Simulation summary

With Boltzmann equation in the hybrid HSE06, we obtain for MnO5V2 (Cmcm) (temperature: 300) (remark: without scattering by spins) a κl,avg (HSE06, T = 300 K) of 5.21 W/mK, a κL along the lowest-κ direction at 300 K (HSE06, BTE) of 3.58 W/mK and a κL anisotropy (max/min) at 300 K from the HSE06 phonon BTE of 1.92.
With Boltzmann equation in the hybrid HSE06, we obtain for GeNiO4 (I4_1md) (temperature: 300) (remark: metallic, and in good metals electrons carry most of the heat; the lattice part leaves out scattering by electrons, so may be too high) a κl,avg (HSE06, T = 300 K) of 35.79 W/mK, a κL along the lowest-κ direction at 300 K (HSE06, BTE) of 29.49 W/mK, a κL anisotropy (max/min) at 300 K from the HSE06 phonon BTE of 1.64, an average phonon linewidth-to-frequency ratio at 300 K from the Boltzmann transport equation with HSE06 of 0.63 % and a coherence (tunnelling) conductivity normalised to total κL at 300 K (HSE06 + BTE) of 1.40 %.
Calculations on Cd2SeTe2Zn (Cm) (temperature: 300) with Boltzmann equation in the hybrid HSE06 yield a κl,avg (HSE06, T = 300 K) of 5.53 W/mK, a κL along the lowest-κ direction at 300 K (HSE06, BTE) of 5.10 W/mK, a κL anisotropy (max/min) at 300 K from the HSE06 phonon BTE of 1.14, an average phonon linewidth-to-frequency ratio at 300 K from the Boltzmann transport equation with HSE06 of 1.78 % and a coherence (tunnelling) conductivity normalised to total κL at 300 K (HSE06 + BTE) of 1.24 %.
Calculations on AlSbTeZn (Pmn2_1) (temperature: 300) with Boltzmann equation in the hybrid HSE06 yield a κl,avg (HSE06, T = 300 K) of 13.93 W/mK, a κL along the lowest-κ direction at 300 K (HSE06, BTE) of 13.27 W/mK, a κL anisotropy (max/min) at 300 K from the HSE06 phonon BTE of 1.11, a mean relative phonon linewidth at 300 K (HSE06) of 0.7 % and a coherence (tunnelling) conductivity normalised to total κL at 300 K (HSE06 + BTE) of 0.33 %.
Calculations on Cd3Se4Zn (I-42m) (temperature: 300) with Boltzmann equation in the hybrid HSE06 yield a κl,avg (HSE06, T = 300 K) of 6.46 W/mK, a κL along the lowest-κ direction at 300 K (HSE06, BTE) of 6.27 W/mK, a κL anisotropy (max/min) at 300 K from the HSE06 phonon BTE of 1.05, an average phonon linewidth-to-frequency ratio at 300 K from the Boltzmann transport equation with HSE06 of 2.09 % and a coherence (tunnelling) conductivity normalised to total κL at 300 K (HSE06 + BTE) of 1.67 %.
With Boltzmann equation in the hybrid HSE06, we obtain for MgCd2Se2S (Cmc21) (temperature: 300) a κl,avg (HSE06, T = 300 K) of 5.1 W/mK, a κL along the lowest-κ direction at 300 K (HSE06, BTE) of 4.64 W/mK, a κL anisotropy (max/min) at 300 K from the HSE06 phonon BTE of 1.18, an average phonon linewidth-to-frequency ratio at 300 K from the Boltzmann transport equation with HSE06 of 1.40 % and a coherence (tunnelling) conductivity normalised to total κL at 300 K (HSE06 + BTE) of 2.00 %.
With Boltzmann equation in the hybrid HSE06, we obtain for Mg4O5V (C2/m) (temperature: 300) (remark: without scattering by spins) a κl,avg (HSE06, T = 300 K) of 27.0 W/mK, a κL along the lowest-κ direction at 300 K (HSE06, BTE) of 20.38 W/mK and a κL anisotropy (max/min) at 300 K from the HSE06 phonon BTE of 1.64.
Calculations on LaMoO3 (Pnma) (temperature: 300) with Boltzmann equation in the hybrid HSE06 (remark: without scattering by spins) yield a κl,avg (HSE06, T = 300 K) of 5.16 W/mK, a κL along the lowest-κ direction at 300 K (HSE06, BTE) of 4.72 W/mK and a κL anisotropy (max/min) at 300 K from the HSE06 phonon BTE of 1.17.
With Boltzmann equation in the hybrid HSE06, we obtain for rock-salt MgS (temperature: 300) a κl,avg (HSE06, T = 300 K) of 15.7 W/mK, a κL along the lowest-κ direction at 300 K (HSE06, BTE) of 15.71 W/mK, a κL anisotropy (max/min) at 300 K from the HSE06 phonon BTE of 1.00, an average phonon linewidth-to-frequency ratio at 300 K from the Boltzmann transport equation with HSE06 of 1.49 % and a coherence (tunnelling) conductivity normalised to total κL at 300 K (HSE06 + BTE) of 1.33 %.
Calculations on Al2CaO4 (P2_1) (temperature: 300) with Boltzmann equation in the hybrid HSE06 yield a κl,avg (HSE06, T = 300 K) of 2.33 W/mK, a κL along the lowest-κ direction at 300 K (HSE06, BTE) of 2.16 W/mK, an average phonon linewidth-to-frequency ratio at 300 K from the Boltzmann transport equation with HSE06 of 3.05 % and a coherence (tunnelling) conductivity normalised to total κL at 300 K (HSE06 + BTE) of 31.38 %.
With Boltzmann equation in the hybrid HSE06, we obtain for cubic O3Sc2 (Ia-3) (temperature: 300) a κl,avg (HSE06, T = 300 K) of 14.2 W/mK, a κL along the lowest-κ direction at 300 K (HSE06, BTE) of 14.20 W/mK, a κL anisotropy (max/min) at 300 K from the HSE06 phonon BTE of 1.00, an average phonon linewidth-to-frequency ratio at 300 K from the Boltzmann transport equation with HSE06 of 1.20 % and a coherence (tunnelling) conductivity normalised to total κL at 300 K (HSE06 + BTE) of 8.62 %. As measured, O3Sc2 (Ia-3) has a thermal conductivity of 18 W/(m K) (295 K).
With Boltzmann equation in the hybrid HSE06, we obtain for ScAsS (Pnma) (temperature: 300) (remark: without scattering by electrons, k-mesh untested) a κl,avg (HSE06, T = 300 K) of 8.94 W/mK, a κL along the lowest-κ direction at 300 K (HSE06, BTE) of 3.69 W/mK and a κL anisotropy (max/min) at 300 K from the HSE06 phonon BTE of 3.29.